Computed values

Within LDA, MoIr2Cu (I4/mmm) is found to have a ΔHf of -0.1 eV/atom.
K2CdSnS3Se (Cm) was studied in optB86b-vdW (remark: doubtful: it includes the strain energy of another functional's geometry), where its ΔHf equals -0.9 eV/atom.
Within WC, CaPbTi2O6 (Amm2) (remark: doubtful: it relaxed to a cell whose proportions differ from the given one's by over 8%) is found to have a ΔHf of -2.9 eV/atom.
Within PBEsol+D3(BJ), Na2ZnO2 (I4/mmm) is found to have a ΔHf of -1.5 eV/atom. Experiment gives Na2ZnO2 (phase not stated) a formation enthalpy of -188 kcal/mol (298 K).
Within r²SCAN, InAl4N5 (R-3m) is found to have a ΔHf of -1.1 eV/atom.
SrZnInSi2 (Imm2) was studied in GGA-PBEsol, where its ΔHf equals -0.2 eV/atom.
Ta2W4Ru (R-3m) was studied in PET-OMat-S (machine-learned potential), where its ΔHf equals -0.1 eV/atom.
ScTaB4 (P6/mmm) was studied in RPA@r2SCAN, where its ΔHf equals -0.9 eV/atom.
Within RPA@r2SCAN, zinc tin nitride (R-3m) is found to have a ΔHf of 0.1 eV/atom.
Within GGA-PBEsol, PbMg4Te3Se2 (C2/m) is found to have a ΔHf of -0.9 eV/atom.
Zr3CuZn2 (P4/mmm) was studied in r²SCAN, where its ΔHf equals -0.2 eV/atom.
Within vdW-DF-cx, La3PAs2 (Immm) (remark: doubtful: it includes the strain energy of another functional's geometry) is found to have a ΔHf of -1.6 eV/atom.
Within HSE, Na2Pb2S3 (C2/m) is found to have a ΔHf of -0.8 eV/atom.
Within LDA, KInSi (P-6m2) (remark: doubtful: it includes the strain energy of another functional's geometry) is found to have a ΔHf of 0.0 eV/atom.
RbO4Cl (I-42m) was studied in GGA-PBEsol, where its ΔHf equals -0.8 eV/atom. In experiments on RbO4Cl (Pnma), the formation enthalpy is -437.2 kJ/mol (298.15 K, evaluated thermochemical table).
Within MS0, Cd2TaAlB8 (P6/mmm) is found to have a ΔHf of 0.0 eV/atom.
Within GGA-PBEsol, Pd2AlSn3 (Pn-3m) is found to have a ΔHf of -0.5 eV/atom.
RuWCN (Pmn2_1) was studied in r²SCAN, where its ΔHf equals 0.1 eV/atom.
Within r2SCAN+rVV10, ZrAl2Mn3 (P4/mmm) is found to have a ΔHf of -0.2 eV/atom.
ordered Ga0.4Al0.6As (R3m) was studied in PET-OMat-S+D3(BJ) (machine-learned potential), where its ΔHf equals -0.4 eV/atom.
ordered Cd0.8Zn0.2S0.2Te0.8 (R3m) was studied in PBEsol+D3, where its ΔHf equals -0.3 eV/atom.
KTlCu4Nb2S8 (Pm) was studied in HSE, where its ΔHf equals -0.9 eV/atom.
MoAu3Zn2 (P4/mmm) was studied in GGA-PBEsol, where its ΔHf equals -0.1 eV/atom.
Within LAK, MoCu3Zn2 (P4/mmm) (remark: doubtful: it includes the strain energy of another functional's geometry) is found to have a ΔHf of 0.1 eV/atom.
Cs2SrZnBr6 (Fm-3m) was studied in MACE-MPA-0 (machine-learned potential), where its ΔHf equals -1.8 eV/atom.
HfIn5 (Cmmm) was studied in HSE, where its ΔHf equals 0.0 eV/atom.
Within LDA, Ga6PAs3Sb2 (P3m1) (remark: doubtful: it includes the strain energy of another functional's geometry) is found to have a ΔHf of -0.2 eV/atom.
V2Rh (Fd-3m) was studied in LDA, where its ΔHf equals -0.2 eV/atom.
Within r2SCAN+rVV10, MgCa2F6 (P-31m) is found to have a ΔHf of -4.0 eV/atom.
Cu2HfP2 (P-3m1) was studied in TPSS (remark: doubtful: it includes the strain energy of another functional's geometry), where its ΔHf equals -0.6 eV/atom.
BaAgSn (Imm2) was studied in PET-OMat-S (machine-learned potential), where its ΔHf equals -0.5 eV/atom.
Within PET-OMat-S (machine-learned potential), BeCd2S3 (P3m1) is found to have a ΔHf of -0.7 eV/atom.